First-principles data

Q: What does GFN1-xTB (tight binding) give for W2SSe3 (P3m1)?
A: The V/N is 18.3 A^3/atom.

Task: estimate the GGA-PBE result for orthorhombic Fe5Ni (Cmmm, orthorhombic) (-1.5% isotropic strain within the (001) plane).
Answer: maximum first-shell bond length around nickel 2.494 angstrom and strain along the (001) plane normal 1.148 %

Task: estimate the TASK result for GaAl2As3 (I-4m2) (-1% uniaxial strain along [001]).
Answer: computed smallest valence-to-conduction band gap at the same k-point 2.281 eV

Q: What does PBE+U give for hexagonal GdIr3B4 (P63/m, hexagonal)?
A: The V/N is 11.6 A^3/atom.

Q: What does GGA-PBEsol give for Ba3ZrTi2O9 (Pmm2) (at 1.5 GPa)?
A: The electron band mass is 0.70 m_e.

Q: What does r²SCAN give for monoclinic ordered WGe0.5Si0.5O4 (C2/m, monoclinic)?
A: The average DOS within approximately ±0.4 eV of the Fermi level is 0.275 states/eV per atom.

Q: What does DFT-LDA give for NbPbS2 (P63/mmc)?
A: The lattice constant a is 3.313 angstrom, the c-axis lattice parameter is 17.55 angstrom, the mass density is 7.251 g cm⁻³ and the mean distance to the closest neighbouring atom is 2.551 angstrom.

Task: estimate the GGA-PBE result for tetragonal B2Te5 (I4/m, tetragonal).
Answer: direction-averaged hole mass m_h (harmonic mean) 0.303 m_e

Q: What does r²SCAN give for ferberite (iron tungstate) (P2/c, monoclinic) (treated as non-magnetic) (remark: doubtful: the average over energy may be far from the value at the Fermi level itself, and can even change the other way)?
A: The average DOS within approximately ±0.4 eV of the Fermi level is 0.379 states/eV per atom.

Task: estimate the rev-vdW-DF2 result for orthorhombic Mo3SnSe8 (Pmm2, orthorhombic).
Answer: formation enthalpy -0.41 eV atom⁻¹

Task: estimate the PET-MAD-S 1.6 (machine-learned potential) result for cubic PdZn (Pm-3m, cubic) (with the lattice vectors of AuZn).
Answer: elastic tensor component C11 74.27 GPa, elastic tensor component C12 75.44 GPa and elastic tensor component C44 46.97 GPa

Measurements on NaNbO3 (perovskite, Pbcm) find a static permittivity of 350.
Task: estimate the GGA-PBEsol result for orthorhombic sodium niobate (NaNbO3) (Amm2, orthorhombic).
Answer: ε_s 217.0

Q: What does DFT-LDA give for In2SbAs (P-4m2) (+2% biaxial strain in the (001) plane)?
A: The V/N is 31.1 A^3/atom.

Q: What does PET-OMat-S (machine-learned potential) give for orthorhombic ordered Hf0.75Zr0.25O2 (Pmm2, orthorhombic) (+1.6% equibiaxial strain in (001), other strain components zero)?
A: The energy difference ΔE with respect to the unstrained lattice is 10.29 meV/atom and the mean in-plane normal stress in the tension-positive convention is 8.764 GPa.

Task: estimate the GGA-PBE result for tetragonal RbNi4In2 (I4/mcm, tetragonal).
Answer: magnetic moment 0.00 μ_B/atom

Task: estimate the AIREBO (force field) result for diamond (carbon) (+3% equibiaxial strain in (001), other strain components zero).
Answer: energy difference ΔE with respect to the unstrained lattice 35.59 meV/atom and mean in-plane normal stress in the tension-positive convention 31.25 GPa

Task: estimate the HSE06@PBE result for hexagonal YAlN2 (P-6m2, hexagonal).
Answer: computed band gap 1.52 eV

Task: estimate the GGA-PBEsol result for rhombohedral In2PN (R3m, rhombohedral).
Answer: average DOS within approximately ±0.2 eV of the Fermi level 0.126 states/eV per atom

In experiments on BiSeBr (Pnma), the smallest direct gap is 1.54 eV (film, room-temperature photoluminescence peak).
Task: estimate the r2SCAN+D4 result for BiSeBr (Pnma).
Answer: computed smallest valence-to-conduction band gap at the same k-point 1.991 eV

Q: What does HSE give for orthorhombic ordered Zr0.8Hf0.2O2 (Immm, orthorhombic) (pressurized to 6 GPa)?
A: The computed smallest valence-to-conduction band gap at the same k-point is 5.210 eV.

Measurements on ZrS2 (P-3m1) find a density of 3.78 g/cm³.
Task: estimate the GGA-PBEsol result for monoclinic zirconium disulfide (ZrS2) (P21/c, monoclinic).
Answer: lattice constant a 6.044 angstrom, unit cell dimension b 6.346 angstrom, c-axis lattice parameter 6.299 angstrom, mass density 4.327 g cm⁻³, mean distance to the closest neighbouring atom 2.521 angstrom and cell angle beta (conventional cell) 99.29 degrees

Q: What does TASK give for BaPbSn2O6 (Imm2)?
A: The electron band mass is 0.39 m_e.

Task: estimate the PET-MAD-S 1.6 (machine-learned potential) result for GaAlN2 (P3m1).
Answer: V/N 10.9 A^3/atom

Q: What does WC give for trigonal CuCdGaO3 (P3m1, trigonal) (remark: doubtful: the average over energy may be far from the value at the Fermi level itself, and can even change the other way)?
A: The average DOS within approximately ±0.2 eV of the Fermi level is 0.590 states/eV per atom.